According to rVV10, CCl$_{3}$F$_{3}$Si (C2/m, #12) (remark: without LO-TO splitting) has a highest zone-center phonon of 1129 cm-1.
According to r2SCAN, Mg$_{2}$CuAlS$_{4}$ (I$\bar{4}$2m, #121) has a bulk modulus of 71 GPa.
According to PBEsol, Ti$_{5}$Rh$_{3}$ (Im$\bar{3}$m, #229) has a density of states within about 0.2 eV of the Fermi level of 1.104 states/eV per atom, a shear modulus (Hill average) of 51.26 GPa, a Young's modulus (Hill average) of 140.8 GPa, an elastic constant C11 of 247.5 GPa, an elastic constant C12 of 154.6 GPa and an elastic constant C44 of 54.73 GPa.
At the rev-vdW-DF2 level, Zr$_{3}$SSe$_{3}$Te$_{2}$ (P3m1, #156) (+2.4% biaxial strain in the (0001) plane) shows a volume of 27.5 Å³/atom.
According to PBEsol+DMFT, BaCo$_{6}$As$_{2}$ (P4/mmm, #123) has a largest lasting moment of a d shell in the paramagnet of 1.092 μB, a largest instantaneous moment of a d shell of 1.661 μB and a mass enhancement of the quasiparticles of 2.411.
According to HISS, Ca$_{3}$BeN$_{2}$O (P4/mmm, #123) has a computed band gap of 2.95 eV.
According to evGW0@r2SCAN, Ga2TeSe (Ima2) (-1.5% biaxial strain in the (001) plane) has a computed smallest direct gap of 0.622 eV. In experiments on GaTe0.5Se0.5 (alloy, monoclinic, C2/m), the band gap is 1.8 eV (nanostructure, photoluminescence).
At the LDA level, InAl$_{3}$SbAs$_{3}$ (P1, #1) (remark: doubtful: it includes the strain energy of another functional's geometry) shows a formation energy of -0.30 eV/atom.
According to OFR2, La$_{4}$AsSe$_{3}$ (R$\bar{3}$m, #166) (remark: doubtful: it includes the strain energy of another functional's geometry) has a formation energy of -2.07 eV/atom.
At the PET-OMat-S (machine-learned potential) level, Hf$_{5}$Se$_{4}$ (I4/m, #87) (remark: without LO-TO splitting) shows a highest zone-center phonon of 201 cm-1.
According to MACE-MPA-0 (machine-learned potential), CaTiRhP$_{2}$ (I$\bar{4}$m2, #119) has a lowest optical phonon at the zone centre (negative if imaginary) of 98.52 cm⁻¹.
According to HSE06, ordered PbSn0.5Si0.5Sb2 (I-4) (under 3 GPa) has a volume of 26.4 Å³/atom.
According to N12, LiBa2CuAs2 (P-6m2) has a volume of 25.2 Å³/atom.
According to LDA, Pb$_{3}$SnHgS$_{5}$ (R3m, #160) (remark: doubtful: the gap is so narrow that the bands may be inverted) has a hole mass (harmonic mean over directions) of 0.216 m_e.
At the HSE06 level, ZnTe (I4/m, #87) shows a density of 4.634 g/cm³, a mean distance to the nearest neighbour of 2.625 Å, a lattice constant a of 11.30 Å, a lattice constant c of 4.335 Å and a mean distance from the Te site to its 4 nearest neighbours of 2.679 Å. When ZnTe (cubic, F-43m) is measured, the density is 5.72 g/cm³ (298 K).
According to r2SCAN, MnFeCo$_{2}$Pt$_{6}$ (P2$_{1}$/m, #11) (remark: not the ground state) has a computed band gap of 0.00 eV.
At the PET-OMat-S (machine-learned potential) level, EuLiP (P6$_{3}$/mmc, #194) shows an elastic constant C44 of 42.90 GPa, a Poisson's ratio (Hill average) of 0.160, a longitudinal speed of sound in a polycrystal of 4.427 km/s, a transverse speed of sound in a polycrystal of 2.815 km/s and an elastic Debye temperature of 335.7 K.
At the TM level, CuNi (Pmma, #51) (on the lattice of CuPt) shows a density of states within about 0.2 eV of the Fermi level of 1.210 states/eV per atom, a mean Fermi velocity of 2.160 10⁵ m/s, a spin polarisation near the Fermi level of -65.40 % and a largest spin moment on one atom of 0.445 μB.
At the PBEsol level, Tl2SiS3 (C2/m) shows a formation energy of -0.57 eV/atom.
According to AM05, Co7Al (Fm-3m) (+1.6% biaxial strain in the (001) plane) has a magnetic moment of 1.34 μB/atom.
At the rev-vdW-DF2 level, AsSe (P2$_{1}$/c, #14) (+2% uniaxial strain along [010], other dimensions held) shows a hole mass (harmonic mean over directions) of 0.779 m_e, an energy relative to the unstrained cell of 0.664 meV/atom and a uniaxial stress, positive in tension of 0.457 GPa.
At the r2SCAN+rVV10 level, FeCo$_{3}$Ni (P2$_{1}$/m, #11) shows a magnetic moment of 1.81 μB/atom.
According to PET-OMAD-S (machine-learned potential), BaW$_{7}$O$_{9}$ (P4/mmm, #123) has a bulk modulus of 247 GPa.
At the rVV10 level, C6H2B2Cl2Se4 (P-1) (-1% biaxial strain in the (001) plane) shows a volume of 18.6 Å³/atom.